Calculated properties

Crystal  Symmetry  Case  experiment  Theory  Remark  Result
LiCrSe₂ (lithium chromium selenide)  -  film with its surfaces parallel to the (112̄0) planes, about 7 Å thick ({110} on the underlying cubic axes), with Cu for the outermost Li  -  WC  -  density of states within about 0.2 eV of the Fermi level 0.271 states/eV per atom; spin polarisation near the Fermi level 100 %; largest spin moment on one atom 3.199 μB
Fe5Ir4  I4/mmm  -  -  MACE-MPA-0 (machine-learned potential)  -  volume 13.1 Å³ per atom
Na2NiVF7  Imma  -  -  r²SCAN  not the ground state  lattice constant a 7.207 Å; lattice constant b 10.27 Å; lattice constant c 7.404 Å
ordered NpOI₀.₇₅Br₀.₂₅  #107  -  -  rev-vdW-DF2  -  magnetic moment 1.33 μB per atom
Al2O3  Cm  neutral O vacancy (2-fold site), 30-atom cell, O-rich  -  LAK  doubtful: it includes the strain energy of another functional's geometry  formation energy 5.98 eV
NiCuSb₂ (nickel copper antimonide)  #164  (101̄0) facet, 3.5 Å film  -  r²SCAN  -  mean distance to the nearest neighbour 2.534 Å; distance between the film's outermost nuclei 1.939 Å; shortest distance between two atoms 2.527 Å
Ni₂O₇P₂  #12  -  -  r2SCAN+rVV10  not the ground state  magnetic moment 0.36 μB per atom
TaWMo₂S₈ (tantalum tungsten molybdenum sulfide)  #6  W(Mo)⁰ center (site 2 of 2), 24-atom cell  -  r2SCAN+D3(BJ)-ATM  -  density of states within about 0.4 eV of the Fermi level 0.219 states/eV per atom
MnIr4  I4/m  -  -  PBEsol+DMFT  not the ground state  largest lasting moment of a d shell in the paramagnet 2.826 μB; largest instantaneous moment of a d shell 3.210 μB
ordered In₀.₇₅Ga₀.₂₅Se  #221  -  -  optB88-vdW  -  density of states within about 0.4 eV of the Fermi level 0.427 states/eV per atom; highest zone-centre vibration of the computed cell 141.7 cm⁻¹
Mn2Fe9Co  P-6m2  -  -  HSE06  not the ground state  formation energy 0.12 eV per atom
Ir2Co4Ni  Imm2  -  -  vdW-DF2  -  density of states within about 0.4 eV of the Fermi level 1.490 states/eV per atom; spin polarisation near the Fermi level -20.62 %; largest spin moment on one atom 1.621 μB
GaTaO₄ (gallium tantalum oxide)  #30  -  GaTaO4 (P2/c): band gap = 4.61 eV (powder, diffuse reflectance)  HISS  -  calculated band gap 5.96 eV
TaNb2VC2  P3m1  -  -  MACE-MPA-0 (machine-learned potential)  -  lowest optical phonon at the zone centre (negative if imaginary) 62.97 cm⁻¹
YSc₅Ga₂N₈ (yttrium scandium gallium nitride)  #8  -  -  r²SCAN  -  calculated widest gap near the Fermi level 0.989 eV; calculated gap between filled and empty levels 0.989 eV
Ta₃Ir intermetallic  #223  -  -  PBEsol  -  formation energy -0.48 eV per atom